r2SCAN gives GeSc3SbS7 (P3m1) a calculated lowest direct band-gap energy E$_{dir}$ of 1.331 eV.
PBE predicts that Hf$_2$VCN$_2$ (Immm, #71) (+2.4% (001) biaxial strain) (remark: doubtful) has a volume per atom of 11.5 Å^3/atom.
PBE predicts that MgCdTe$_2$ (P$\bar{4}$m2, #115) has a volume per atom of 35.3 Å^3/atom.
MACE-MPA-0 (machine-learned potential) predicts that Ca$_4$PBiO (I4mm, #107) (remark: without LO-TO splitting) has a highest Γ-point phonon frequency of 358 cm-1.
PBEsol gives HfZr$_2$SnS$_8$ (I$\bar{4}$, #82) an orientationally averaged effective hole mass (harmonic average) of 0.527 m_0.
MACE-MPA-0 (machine-learned potential) predicts that C54 titanium disilicide (uniaxially strained by -1.5% along [001]) has a volume per atom of 13.9 Å^3/atom. In experiments on unstrained TiSi2 (Fddd), the volume is 14.14 Å³/atom (diffraction).
PET-MAD-S 1.6 (machine-learned potential) predicts that HZO (HfZrO$_4$) (Pc, #7) (uniaxially strained by +0.5% along [001]) has a strain energy of 0.275 meV atom⁻¹ and a uniaxial stress (tension positive) of 1.529 GPa.
GFN1-xTB (tight binding) gives PdNi$_3$Si$_4$ (Pm, #6) (remark: doubtful: it relaxed to a cell whose proportions differ from the given one's by over 8%) a Voigt–Reuss–Hill shear modulus of 27.44 GPa, an E$_{Hill}$ of 75.53 GPa, a Poisson's ratio from the Hill-averaged bulk and shear moduli of 0.376, a polycrystalline longitudinal sound velocity of 4.925 km/s, a speed of sound (shear waves, polycrystal) of 2.192 km/s and a Debye temperature derived from elastic moduli of 303.0 K.
SevenNet-l3i5 (machine-learned potential) gives CoNi$_3$Ge$_8$ (P4/mmm, #123) (remark: without LO-TO splitting) a highest Γ-point phonon frequency of 240 cm-1.
MACE-MPA-0 (machine-learned potential) predicts that Sc$_2$ZnSnO$_6$ (P$\bar{6}$m2, #187) has a K$_0$ of 146 GPa.
PBEsol predicts that In$_4$PAsSb$_2$ (P3m1, #156) (remark: without LO-TO splitting) has a highest Γ-point phonon frequency of 297 cm-1.
r2SCAN gives Ti$_3$SiO$_8$ (C2/m, #12) (-2% (001) biaxial strain) a calculated bandgap energy of 2.07 eV.